First-principles data

Mn3CoAsP3 (Pm) was studied in r²SCAN, where its principal component of the electric field gradient at the cobalt site equals 0.98 ×10²¹ V/m², its EFG asymmetry parameter η at the Co site equals 0.21, its size of the Co NMR quadrupolar coupling CQ equals 9.92 MHz, its highest nuclear quadrupole resonance frequency of cobalt equals 2.12 MHz, its principal component of the electric field gradient at the arsenic site equals -10.8 ×10²¹ V/m² and its EFG asymmetry parameter η at the As site equals 0.61.
Zr2Co (I4/mcm) was studied in r²SCAN, where its mean Zr Bader volume equals 18.0 Å³ and its mean Co Bader volume equals 19.9 Å³.
Within r²SCAN, Y6GeAs5 (C2/m) is found to have a σ_abs/V for a small spherical nanoparticle in water at λ = 400–700 nm of 14 μm²/μm³ and a σ_abs/V for a small spherical nanoparticle in water at λ = 700–1350 nm of 9.5 μm²/μm³.
GaPt3Ba4 (Pmm2) was studied in r²SCAN, where its reflectance trough wavelength equals 440 nm and its R at the reflectance dip equals 41 %.
C6H6BClO2 (P21/c) was studied in r2SCAN+rVV10, where its mh at 11° to the (001) plane normal equals 10 m0, its effective hole mass parallel to b equals 14 m0 and its hole effective mass mh* at 11° from [100] equals 16 m0.
RuEu6O12 (R-3) was studied in r²SCAN, where its unscreened plasma frequency equals 0.68 eV, its root-mean-square Fermi velocity equals 0.63 ×10⁵ m/s, its electrical resistivity times electron MFP equals 72.5 ×10⁻¹⁶ Ω m², its plasma frequency along the direction where it is lowest equals 0.58 eV, its maximum Drude plasma frequency equals 0.73 eV and its resistivity–mean free path product along the best axis equals 63.1 ×10⁻¹⁶ Ω m².
Ba6P2N (P21/c) was studied in r2SCAN+rVV10, where its cell volume per atom equals 35.3 Å³/atom.
Within r²SCAN, NaPmS2O8 (P21/m) is found to have a cell volume per atom of 13.2 Å³/atom.
cubic Ce2O3 was studied in r2SCAN+U, where its mean Ce Bader volume equals 19.3 Å³ and its mean O Bader volume equals 16.6 Å³.
monoclinic YNa3Cl6 (P21/c) was studied in r2SCAN+rVV10, where its energy above the hull (EAH) equals 5 meV/atom, its E_coh equals 3.93 eV per atom and its theoretical density equals 2.53 g/cc.
Within r²SCAN, Ru3MgB4 (Cmcm) is found to have a smallest boron–boron separation d_min of 1.97 angstrom, a shortest Ru–B bond length of 2.15 angstrom and a shortest Mg–B bond length of 2.64 angstrom.
In7Sn5 (Pmm2) was studied in r²SCAN, where its ε″ (interband, 3 eV) equals 6.1 and its ε″ (interband, 5 eV) equals 1.2.
Within r²SCAN, Li5NaF6 (C2/m) is found to have an energy separation between the two highest valence bands of 0.00 eV.
Within r²SCAN, Al16Ir3Sc4 (P4/mmm) is found to have an E_form of -0.66 eV per atom.
Within r²SCAN, Pd2Rh3Fe3 (Immm) is found to have a normalized volume derivative of the magnetic moment, (V/M)(dM/dV) of 0.31 and a K of 196 GPa.
Zr2BiO2 (I4/mmm) was studied in r²SCAN, where its reflectance at a wavelength of 450 nm equals 39 %, its reflectance at a wavelength of 550 nm equals 38 %, its reflectance at a wavelength of 633 nm equals 34 % and its reflectance at a wavelength of 650 nm equals 35 %.
InRuCe (C2/m) was studied in r²SCAN, where its σ_abs/V for a small spherical nanoparticle in water at λ = 400–700 nm equals 15 μm²/μm³ and its σ_abs/V for a small spherical nanoparticle in water at λ = 700–1350 nm equals 5.3 μm²/μm³.
Within r2SCAN+U, double perovskite ReMnCa2O6 (P21/c) is found to have a normalized volume derivative of the magnetic moment, (V/M)(dM/dV) of 0.38 and a K of 141 GPa.
HfCrCuS4 (P2/m) was studied in r²SCAN, where its atomisation energy per atom including spin-orbit effects equals 4.76 eV per atom.
Within r²SCAN, TaRuPtCu (F-43m) is found to have a density of states at the Fermi level with spin-orbit coupling of 0.13 per eV per atom and an atomisation energy per atom including spin-orbit effects of 6.05 eV per atom.
Within r2SCAN+rVV10, C7H9NO4S (P-1) is found to have an energy separation between the two highest valence bands of 0.30 eV.
La5Cu2Au (I4/mcm) was studied in r²SCAN, where its number of electrons in occupied 5d states per Au atom equals 9.5 and its centre of gravity of the occupied Au 5d states with respect to the Fermi energy equals -4.99 eV.
Within r²SCAN, SnScKF6 (P3) is found to have a me* (DOS) of 2.7 m0, a CB effective density of states at room temperature of 1.1e+20 cm^-3, an energy of the next conduction band above the lowest one of 0.31 eV, a hole effective mass of 4.6 m0, a DOS effective mass m*_DOS (holes) of 7.1 m0 and an effective density of states for holes at room temperature of 4.8e+20 cm^-3.
Within r2SCAN+rVV10, SnSO4 (P-1) is found to have a hole effective mass at 6° from the b axis of 0.62 m0, a hole effective mass at 18° from the c axis of 1.1 m0 and a hole effective mass mh* at 18° from the (100) normal of 2.8 m0.
Within r²SCAN, Ni9Sb2As (P4/mmm) is found to have a shear modulus of 64.2 GPa, an E of 173 GPa, a Poisson ratio (ν) of 0.35, a theoretical density of 9.66 g/cc, a K of 186 GPa and a universal elastic anisotropy (AU) of 0.07.
Within r²SCAN, Sn4PtPd15 (P4/mmm) is found to have an ε″ (interband, 0.5 eV) of 101, an ε″ (interband, 0.75 eV) of 64, an ε″ (interband, 1 eV) of 59, an ε″ (interband, 1.25 eV) of 49, an ε″ (interband, 1.5 eV) of 35 and an ε″ (interband, 2 eV) of 27.
In2Cd2PtRhLi2 (P-4m2) was studied in r²SCAN, where its mean Li Bader volume equals 3.5 Å³, its mean Rh Bader volume equals 22.2 Å³, its mean Pt Bader volume equals 25.4 Å³, its mean Cd Bader volume equals 19.8 Å³ and its mean In Bader volume equals 20.9 Å³.
The 155Gd Mössbauer spectrum of CuGdBaTe3 (Cmcm) was studied in r2SCAN+rVV10, where its Gd isomer shift relative to the SmPd3 source equals 0.57 mm/s, its e²qQ for Gd equals -0.78 mm/s, its principal component of the electric field gradient at the gadolinium site equals -1.77 ×10²¹ V/m² and its EFG asymmetry parameter η at the Gd site equals 0.40.
Measurements on PbCl2 (Pnma) find a volume of 25.91 Å³/atom (diffraction). Within r2SCAN+rVV10, cotunnite (PbCl2) (Pnma) is found to have a cell volume per atom of 26.1 Å³/atom.
Within r²SCAN, the 193Ir Mössbauer spectrum of IrNiCa2Sb2 (Ibam) is found to have an isomer shift at Ir nuclei with respect to a metallic Ir absorber of -1.09 mm/s.
Within r²SCAN, BiZr (Cmcm) is found to have an E_form of -0.48 eV per atom.
Within r2SCAN+rVV10 shifted to the HSE06 gap, BiSrNa (P-62m) is found to have a long-wavelength limit of the optical refractive index n∞ of 3.16, an electronic contribution to the dielectric constant of 9.98, a real refractive index (589 nm) of 4.16, a long-wavelength refractive-index anisotropy of 0.006, a Δn(589 nm) of 0.770 and a direct-transition absorption onset at α = 1 × 10⁴ cm⁻¹ of 0.99 eV.